Computed values

compound & symmetry & case & functional & remark & result & measured \\
\hline
TiZrMo2Si2 (titanium zirconium molybdenum silicide) & No. 107 & on the lattice of TiZrTa2Si2 & HSE06 & - & electronic density of states near the Fermi level (within about 0.2 eV) 0.413 states/eV per atom & - \\
SrCuAgTe2 & I-4m2 & - & r²SCAN0 & - & theoretical band gap 2.13 eV & - \\
Ni2Cu2Ge (nickel copper germanide) & No. 164 & - & HSE06 & - & theoretical band gap 0.00 eV & - \\
Au3Ag intermetallic & No. 25 & at 4.5 GPa & r²SCAN & - & average volume per atom 17.0 Å³/atom & - \\
RbKPdC2 (rubidium potassium palladium carbide) & No. 156 & - & HSE06 & - & average volume per atom 25.6 Å³/atom & - \\
Cs2HfCl4Br2 & No. 12 & - & optB88-vdW & - & lowest optical-branch frequency at the BZ center (negative for an imaginary mode) 41.55 1/cm & - \\
CaCo2Si2 & I4/mmm & +3% uniaxial strain along [110], other dimensions held & HSE06 & - & lowest optical-branch frequency at the BZ center (negative for an imaginary mode) 194.7 1/cm & - \\
VMoAs2 (vanadium molybdenum arsenide) & No. 164 & - & PBEsol+DMFT & - & highest long-lived on-site d-electron moment in the paramagnetic (PM) phase 0.318 Bohr magnetons; maximum instantaneous local moment of a d shell 1.932 Bohr magnetons; effective mass enhancement 1.320 & - \\
Ga2Al2PAs3 & No. 25 & - & PET-MAD-S 1.6 (machine-learned potential) & - & formation energy per atom -0.55 eV/atom & - \\
CaPtAl intermetallic & No. 129 & - & r²SCAN & - & phonon-limited basal-plane resistivity at room temperature 11.32 μΩ·cm; c-axis electron-phonon resistivity at room temperature 57.44 μΩ·cm; EPC constant λ 0.371; conduction-electron mean free path at room temperature 8.242 nm & - \\
SrCaIn4O8 & F-43m & on the lattice of SrCaSc4O8 & HSE06+BSE & - & n_BSE(589 nm) 1.983 & - \\
NaAuF6 (sodium gold fluoride) & No. 148 & - & BEEF-vdW & - & average volume per atom 14.5 Å³/atom & - \\
RbCN & No. 59 & - & HSE06 & - & theoretical minimum direct energy gap 7.138 eV; hole effective mass mh* harmonically averaged over directions 3.519 m0 & - \\
CdZnTe2 (cadmium zinc telluride) & No. 156 & - & vdW-DF-C09 & - & relative energy E_rel (reference: R3m structure) 4.33 meV/atom & - \\
MgZnSSe & No. 115 & +3% biaxial strain in the (001) plane, other dimensions held & HSE06 & - & theoretical minimum direct energy gap 2.990 eV & - \\
D019 Fe3Sn & P63/mmc & +1.2% biaxial strain in the (0001) plane & r²SCAN & - & electronic density of states near the Fermi level (within about 0.2 eV) 0.551 states/eV per atom; spin polarization P close to the Fermi level -34.32 %; largest atomic spin magnetic moment 2.813 Bohr magnetons; energy relative to the unstrained structure 2.860 meV/atom; mean in-plane stress (negative in compression) 2.463 GPa & unstrained Fe3Sn (D0_19, P63/mmc): ordered moment 2.27 μB (for Fe, 77 K) \\
AlB2-type ScZn2 & - & -1% biaxial strain in the (0001) plane & PBEsol & - & average volume per atom 16.4 Å³/atom & - \\
Y2Au2Te & P-6m2 & - & PBEsol & - & elastic modulus C33 88.33 GPa; elastic modulus C44 8.91 GPa; νH 0.420; aggregate compressional wave velocity VP 3.215 km s⁻¹; aggregate shear-wave velocity VS 1.196 km s⁻¹; Debye temperature from elastic constants 136.9 K & - \\
CdAl4As4S & No. 160 & -0.5% biaxial strain in the (10-10) plane & MVS & - & theoretical band gap 2.18 eV & - \\
TaW3Mo4 intermetallic & No. 47 & +0.75% biaxial strain in the (100) plane & EAM (force field) & - & lowest optical-branch frequency at the BZ center (negative for an imaginary mode) 92.92 1/cm & - \\
kesterite Ag2ZnSiS4 & - & - & AM05 & - & theoretical minimum direct energy gap 1.756 eV & Ag2ZnSiS4 (Pc): optical gap 3.28 eV (at an unstated temperature, by diffuse reflectance spectroscopy) \\
CsNaSe (cesium sodium selenide) & No. 131 & - & PBEsol & - & D_calc 3.289 g/cm^3; ⟨dNN⟩ 3.377 Å; cell length a 5.551 Å; lattice constant c 7.696 Å; average nearest-neighbor distance at the 4-coordinate Na site 3.377 Å & - \\
Ti3Rh2CoAl3 intermetallic & No. 189 & - & PBEsol & - & formation energy per atom -0.69 eV/atom & - \\
In4GaP2Sb3 & R3m & - & HSE06 & - & formation energy per atom -0.23 eV/atom & - \\
BaSrO2 & P4/mmm & - & SevenNet-l3i5+D3(BJ) (machine-learned potential) & - & average volume per atom 19.6 Å³/atom & - \\
SrS3 (strontium sulfide) & No. 7 & - & r²SCAN+D3(BJ)-ATM & - & electron effective mass m* 0.89 m0 & - \\
SeF6 & Im-3m & at 8 GPa & rVV10 & - & theoretical band gap 3.42 eV & - \\
LuSb2O4Cl & No. 123 & - & MS0 & - & hole effective mass mh* harmonically averaged over directions 0.792 m0 & - \\
Mg3LaAl8 intermetallic & No. 156 & - & MACE-MPA-0 (machine-learned potential) & - & compression modulus 64 GPa & - \\
GaAl3AsSb3 & Amm2 & - & N12 & - & average volume per atom 27.1 Å³/atom & - \\
GaAl5N6 (gallium aluminum nitride) & No. 156 & - & PBEsol & without LO-TO splitting & maximum zone-center phonon frequency (no LO-TO splitting) 850 1/cm & - \\
B33 NiTi & No. 63 & -1.5% biaxial strain in the (001) plane & PBEsol & without LO-TO splitting & maximum zone-center phonon frequency (no LO-TO splitting) 261 1/cm & - \\